Simulation summary

| formula | space group | system | measured | method | result |
|---|---|---|---|---|---|
| Rb2ZnO2 | No. 72 | - | - | DFT (r2SCAN) | lattice constant a 6.244 Å; lattice constant b 11.03 Å; lattice constant c 5.468 Å; density 4.734 g/cm³; mean distance to the nearest neighbour 2.335 Å |
| LaNiSb2 | No. 129 | - | - | DFT (r2SCAN) | lattice constant a 4.422 Å; lattice constant c 10.08 Å; density 7.428 g/cm³; mean distance to the nearest neighbour 2.875 Å; shortest distance from La to its first shell of neighbours 3.295 Å; longest distance from La to its first shell of neighbours 3.690 Å |
| ScAsSe3 | No. 11 | - | - | DFT (PBEsol) | lattice constant a 6.686 Å; lattice constant b 3.781 Å; lattice constant c 9.643 Å; density 4.982 g/cm³; mean distance to the nearest neighbour 2.622 Å; β of the conventional cell 102.7 ° |
| LaNi2PC | No. 63 | - | - | DFT (r2SCAN) | lattice constant a 3.827 Å; lattice constant b 10.82 Å; lattice constant c 6.825 Å; density 7.032 g/cm³; mean distance to the nearest neighbour 2.110 Å |
| MgZr3 | No. 139 | - | - | DFT (r2SCAN) | lattice constant a 4.438 Å; lattice constant c 9.144 Å; density 5.495 g/cm³; mean distance to the nearest neighbour 3.138 Å |
| VPbO2 | R-3m | +2% uniaxial strain along [1-100] | - | DFT (PBEsol) | lattice constant a 3.124 Å; lattice constant c 20.61 Å; density 8.471 g/cm³; mean distance to the nearest neighbour 2.131 Å; shortest distance from O to its first shell of neighbours 2.014 Å; longest distance from O to its first shell of neighbours 2.043 Å |
| Hf3ZrTi2N6 | No. 123 | - | - | DFT (r2SCAN) | lattice constant a 3.153 Å; lattice constant c 13.38 Å; density 10.07 g/cm³; mean distance to the nearest neighbour 2.184 Å |
| rhombohedral BaTiO3 | - | (11-20) in-plane biaxial strain of +1.6% | unstrained BaTiO3 (R3m): a = 5.655, c = 6.955 Å (diffraction); unstrained BaTiO3 (perovskite, P4mm): density = 6 g/cm³ (approximate) | DFT (r2SCAN) | lattice constant a 5.740 Å; lattice constant c 7.106 Å; density 5.793 g/cm³; mean distance to the nearest neighbour 2.044 Å; shortest distance from Ti to its first shell of neighbours 1.853 Å; longest distance from Ti to its first shell of neighbours 2.248 Å |
| ScSb | P63/mmc | - | - | DFT (r2SCAN) | lattice constant a 4.156 Å; lattice constant c 6.947 Å; density 5.329 g/cm³; mean distance to the nearest neighbour 2.962 Å; shortest distance from Sc to its first shell of neighbours 2.962 Å; longest distance from Sc to its first shell of neighbours 2.962 Å |
| Rb2TiBr4Cl2 | I4/mmm | - | - | DFT (r2SCAN) | lattice constant a 7.422 Å; lattice constant c 10.21 Å; density 3.599 g/cm³; mean distance to the nearest neighbour 2.715 Å |
| Al2SnSe | I-42d | +1% biaxial strain in the (110) plane | - | DFT (r2SCAN) | lattice constant a 5.981 Å; lattice constant c 12.21 Å; density 3.827 g/cm³; mean distance to the nearest neighbour 2.587 Å; shortest distance from Se to its first shell of neighbours 2.572 Å; longest distance from Se to its first shell of neighbours 2.588 Å |
| LaAlSeS | No. 6 | (001) in-plane biaxial strain of +0.8% | - | hybrid DFT (HSE06) | lattice constant a 4.265 Å; lattice constant b 4.132 Å; lattice constant c 5.744 Å; density 4.816 g/cm³; mean distance to the nearest neighbour 2.591 Å; shortest distance from La to its first shell of neighbours 3.057 Å |
| FeCuN | No. 129 | external pressure of 4 GPa | - | DFT (r2SCAN) | lattice constant a 2.813 Å; lattice constant c 7.649 Å; density 7.321 g/cm³; mean distance to the nearest neighbour 1.974 Å; shortest distance from Fe to its first shell of neighbours 1.989 Å; longest distance from Fe to its first shell of neighbours 2.192 Å |
| Cs2CaCd2Se4 | C2/m | - | - | DFT (r2SCAN) | lattice constant a 16.56 Å; lattice constant b 4.385 Å; lattice constant c 8.457 Å; density 4.812 g/cm³; mean distance to the nearest neighbour 2.903 Å; β of the conventional cell 108.0 ° |
| Sr2Zn3Al4Si | No. 115 | - | - | DFT (r2SCAN) | lattice constant a 4.307 Å; lattice constant c 11.02 Å; density 4.123 g/cm³; mean distance to the nearest neighbour 2.729 Å |
| Ta2CoNi3 | R-3m | - | - | DFT (r2SCAN) | lattice constant a 4.720 Å; lattice constant c 11.69 Å; density 13.18 g/cm³; mean distance to the nearest neighbour 2.499 Å |